Simulation summary

We ran PBEsol on AgAsSe2 in R-3m and found that its length of lattice vector a is 3.868 angstrom and its unit-cell parameter c is 19.052 angstrom. In experiments on AgAsSe2 (R-3m), a = 3.915, c = 20.376 Å (diffraction).
We ran vdW-DF-cx on wolframite InTaO4 and found that its length of lattice vector a is 4.843 angstrom, its b-axis length is 5.811 angstrom, its unit-cell parameter c is 5.171 angstrom and its β angle is 91.27 °. Experimentally, it has a = 4.826, b = 5.775, c = 5.155 Å (wolframite, powder XRD, on the paper's own axes).
When zircon-type TmPO4 is calculated with AM05, the length of lattice vector a is 6.824 angstrom and the unit-cell parameter c is 5.933 angstrom. In experiments on it, a = 6.839, c = 5.986 Å (tetragonal).
When monoclinic HfO2 in P21/c is calculated with rVV10, the length of lattice vector a is 5.179 angstrom, the b-axis length is 5.231 angstrom, the unit-cell parameter c is 5.366 angstrom and the β angle is 99.42 °. Experimentally, it has a = 5.116, b = 5.172, c = 5.295 Å (on the paper's own axes).
We ran rVV10 on C15 YbAl2 and found that its length of lattice vector a is 7.845 angstrom. Experiment gives it a = 7.877 Å (Cu2Mg type).
When MnSO4 in Cmcm is calculated with r2SCAN, the length of lattice vector a is 5.282 angstrom, the b-axis length is 8.063 angstrom and the unit-cell parameter c is 6.802 angstrom. Experiment gives it a = 5.267, b = 8.046, c = 6.848 Å (diffraction, on the paper's own axes).
We ran vdW-DF-cx on GdAs in Fm-3m and found that its length of lattice vector a is 5.824 angstrom. Experiment gives GdAs (Fm-3m) a = 5.86 Å (NaCl structure).
We ran revTPSS on BaMn2As2 in I4/mmm and found that its length of lattice vector a is 4.061 angstrom and its unit-cell parameter c is 13.239 angstrom. When it is measured, a = 4.163, c = 13.448 Å (ThCr2Si2-type tetragonal, powder X-ray diffraction).
We ran HSE06 on NaSb in P21/c and found that its length of lattice vector a is 6.801 angstrom, its b-axis length is 6.336 angstrom, its unit-cell parameter c is 12.493 angstrom and its β angle is 117.62 °. As measured, NaSb (P21/c) has a = 6.8, b = 6.34, c = 12.48 Å (experimental cell quoted from Crystal Structures 1, on the paper's own axes).
When Pb2MnO4 in P-421c is calculated with r2SCAN, the length of lattice vector a is 12.896 angstrom and the unit-cell parameter c is 5.134 angstrom. When it is measured, a = 12.773, c = 5.142 Å (diffraction).
We ran LAK on CdI2-type HfTe2 and found that its length of lattice vector a is 4.075 angstrom and its unit-cell parameter c is 7.118 angstrom. In the lab, it shows a = 3.951, c = 6.659 Å (CdI2 type).
When cubic BaF2 in Fm-3m is calculated with PBE, the length of lattice vector a is 6.248 angstrom. In experiments on BaF2 (Fm-3m), a = 6.18 Å (CaF2 type (C1)).
We ran vdW-DF-cx on SbTeI in C2/m and found that its length of lattice vector a is 13.669 angstrom, its b-axis length is 4.211 angstrom, its unit-cell parameter c is 9.143 angstrom and its β angle is 128.49 °. In the lab, it shows a = 13.698, b = 4.229, c = 9.191 Å (monoclinic, single crystal, single-crystal XRD, on the paper's own axes).
When CsLu7S11 in Cmce is calculated with r2SCANh, the length of lattice vector a is 15.314 angstrom, the b-axis length is 13.371 angstrom and the unit-cell parameter c is 18.804 angstrom. Experiment gives it a = 15.228, b = 13.357, c = 18.777 Å (293 K, diffraction, on the paper's own axes).
We ran SCAN on rock-salt KF and found that its length of lattice vector a is 5.285 angstrom. Experiment gives KF (Fm-3m) a = 5.347 Å (298 K).
When tetragonal PbWO4 is calculated with vdW-DF2, the length of lattice vector a is 5.617 angstrom and the unit-cell parameter c is 12.488 angstrom. When it is measured, a = 5.456, c = 11.992 Å (1 K, diffraction).
When tetragonal Mo5Si3 in I4/mcm is calculated with r2SCAN, the length of lattice vector a is 9.640 angstrom and the unit-cell parameter c is 4.895 angstrom. As measured, Mo5Si3 (I4/mcm) has a = 9.642, c = 4.909 Å.
When antifluorite Be2B is calculated with HSE06+D3, the length of lattice vector a is 4.499 angstrom. In experiments on it, a = 4.661 Å (fluorite type).
When orthorhombic K3SbS4 is calculated with vdW-DF-cx, the length of lattice vector a is 10.596 angstrom, the b-axis length is 11.231 angstrom and the unit-cell parameter c is 7.658 angstrom. In the lab, K3SbS4 (Cmc21) shows a = 10.731, b = 11.279, c = 7.709 Å (powder, 295 K, synchrotron X-ray diffraction, on the paper's own axes).
When CdSiP2 chalcopyrite is calculated with vdW-DF3-opt2, the length of lattice vector a is 5.681 angstrom and the unit-cell parameter c is 10.533 angstrom. In experiments on it, a = 5.68, c = 10.44 Å.
When AlB2-type VB2 in P6/mmm is calculated with SCAN, the length of lattice vector a is 2.977 angstrom and the unit-cell parameter c is 3.015 angstrom. In experiments on it, a = 2.998, c = 3.055 Å (C32 (AlB2 type)).
We ran r2SCAN0 on CsCuS6 in P-1 and found that its length of lattice vector a is 7.296 angstrom, its b-axis length is 10.813 angstrom, its unit-cell parameter c is 11.256 angstrom, its interaxial angle alpha is 74.47 °, its β angle is 85.14 ° and its lattice angle γ is 78.34 °.
When chalcopyrite AgGaS2 is calculated with r2SCAN+D4, the length of lattice vector a is 5.736 angstrom and the unit-cell parameter c is 10.322 angstrom. Experimentally, it has a = 5.74, c = 10.26 Å (powder XRD).
We ran optB88-vdW on hexagonal NbB2 and found that its length of lattice vector a is 3.104 angstrom and its unit-cell parameter c is 3.359 angstrom. In experiments on it, a = 3.089, c = 3.303 Å (AlB2 type (C32), ideal composition, X-ray diffraction).